1. Na4SnO3 (P-1): DFT (r2SCAN) net spin moment 0.00 μB/atom
2. ScTa3Rh4 (P4/mmm): DFT (PBE) enthalpy of formation -0.52 eV/atom
3. Al3PS3 (Pc): PBEsol's bands and phonons, by Fröhlich's formula larger of the electron and hole Fröhlich coupling constants 1.2
4. YOs2 (Fd-3m): DFT (r2SCAN) enthalpy of formation -0.28 eV/atom [lab value: YOs2 (P63/mmc): formation enthalpy = -74.4 kJ/mol (powder, direct synthesis calorimetry at 1473 K)]
5. GdRh4B (P6/mmm): DFT (r2SCAN) enthalpy of formation -0.55 eV/atom
6. CuGa3P2Se2 (P-4m2): DFT (r2SCAN) volume 21.0 Å³ per atom
7. Hf2Sn3O10 (C2/m): DFT (r2SCAN) net spin moment 0.00 μB/atom
8. perovskite KVF3 (Pm-3m): r2SCAN+U D_calc 3.45 g/cm3, energy above the lowest-energy combination of other phases -29 meV atom⁻¹
9. LaTiOsO6 (P312): DFT (r2SCAN) D_calc 6.52 g/cm3, energy above the lowest-energy combination of other phases 5 meV atom⁻¹, cohesive energy of the solid 6.40 eV/atom
10. NaGdSiS4 (P21/c): DFT (r2SCAN) D_calc 3.45 g/cm3, energy above the lowest-energy combination of other phases -15 meV atom⁻¹, cohesive energy of the solid 4.63 eV/atom
11. rock-salt RbF (Fm-3m): B3LYP volume 23.6 Å³ per atom [lab value: volume = 22.43 Å³/atom (diffraction)]
12. FrCs2AgAt4 (I-42m): DFT (r2SCAN) D_calc 5.81 g/cm3, energy above the lowest-energy combination of other phases 44 meV atom⁻¹
13. NaCrVF6 (P312): r2SCAN+U maximum local moment m_max 2.39 μ_B, magnetic polarization J 0.00 T, energy change from FM to the most stable non-FM ordering -10.8 meV per magnetic atom
14. CdHfO3 (R32): DFT (r2SCAN) D_calc 8.57 g/cm3, energy above the lowest-energy combination of other phases 62 meV atom⁻¹, cohesive energy of the solid 5.91 eV/atom
15. ReN2 (P21/c): DFT (r2SCAN) volume 10.8 Å³ per atom
16. NaSO2 (P2/c): r2SCAN+rVV10 D_calc 2.53 g/cm3, energy above the lowest-energy combination of other phases 186 meV atom⁻¹, cohesive energy of the solid 4.05 eV/atom [lab value: density = 2.37 g/cm³]
17. TlMoO3 (P4mm): DFT (r2SCAN) energy above the lowest-energy combination of other phases 150 meV atom⁻¹
18. Mn2TeO6 (R3): r2SCAN+U net spin moment 0.00 μB/atom
19. La2Se2S (Pnma): hybrid DFT (HSE06) volume 27.0 Å³ per atom
20. Ti3Ru3Rh2Ge2 (P4/nmm): DFT (r2SCAN) computed band gap 0.00 eV
21. tetragonal TlInSe2 (I4/mcm): hybrid DFT (HSE06) enthalpy of formation -0.62 eV/atom
22. RbWF7 (R3m): DFT (PBE) volume 30.8 Å³ per atom
23. Bi4Co3MnO12 (P1): DFT (r2SCAN) net spin moment 0.01 μB/atom
24. Li4MnFe3O8 (P-1): r2SCAN+U net spin moment 0.00 μB/atom